Simulation summary

crystal & space group & system & theory & computed band-gap energy [eV] & observed \\
\hline
Ga4Se3S & P3m1 & - & PBE+D3(BJ) & 0.93 & - \\
SnGe & Fmmm & +3.6% shear strain between [100] and [010] & PBE & 0.00 & - \\
AuAg2In & Fm-3m & at 6 GPa & PBE & 0.00 & - \\
La2WO6 & Ccce & - & PBE0@PBE & 5.47 & - \\
Sc3InN4 & Cmmm & - & PW91 & 0.75 & - \\
ScAlSi2O7 & C2 & +1.5% biaxial strain in the (100) plane & HSE06 & 6.51 & - \\
HfSnTe2Se2 & C2 & +0.75% uniaxial strain along [100] & PBE & 0.44 & - \\
W3MoSe6Te2 & P3m1 & - & HSE06 & 1.05 & - \\
scandium mononitride & Fm-3m & -1% uniaxial strain along [111] & LDA & 0.00 & unstrained ScN (Fm-3m): band gap 0.9 eV \\
Hf2Co12P7 & P-6 & spins ferromagnetic & LAK & 0.00 & - \\
HgZn3S4 & P3m1 & +2.25% shear strain between [1-100] and [11-20] & mBJ & 1.87 & - \\
monoclinic potassium hexabromostannate & - & -0.5% biaxial strain in the (001) plane & HSE06@PBE & 2.85 & - \\
YAg4In & F-43m & -1% biaxial strain in the (001) plane & LDA & 0.00 & - \\
FeSi-type cobalt monosilicide & - & +1% biaxial strain in the (001) plane, other dimensions held & PBEsol0 & 0.80 & - \\
WMoO4 & Cmmm & +1.5% uniaxial strain along [010] & PBEsol & 0.00 & - \\
InGaO3 & I4/mcm & - & mBJ & 2.09 & InGaO3 (β-Ga2O3 type, C2/m): band gap 3.3 eV (approximate) \\
AgC12 & P6/mmm & - & GFN1-xTB (tight binding) & 0.00 & - \\
CuBiTe2 & R-3m & - & PBEsol & 0.00 & - \\
Sc6HgAlC2 & P4/mmm & -1.5% biaxial strain in the (001) plane & PBEsol & 0.00 & - \\
carbon dioxide & P63/mmc & - & PBE & 3.75 & - \\
wurtzite gallium(III) nitride & - & +3.6% biaxial strain in the (0001) plane, other dimensions held & HSE06@PBE & 2.30 & unstrained GaN (P63mc): band gap 3.39 eV (300 K) \\
CoZnSiO4 & Imma & -2% biaxial strain in the (100) plane & LDA & 0.36 & - \\
Ba2ZrTiO6 & Fm-3m & - & revTPSS & 2.50 & Ba2ZrTiO6 (alloy, Pm-3m): band gap 3.3 eV (diffuse reflectance) \\
AuAg2Bi2 & Cmce & at 1 GPa & PBE & 0.00 & - \\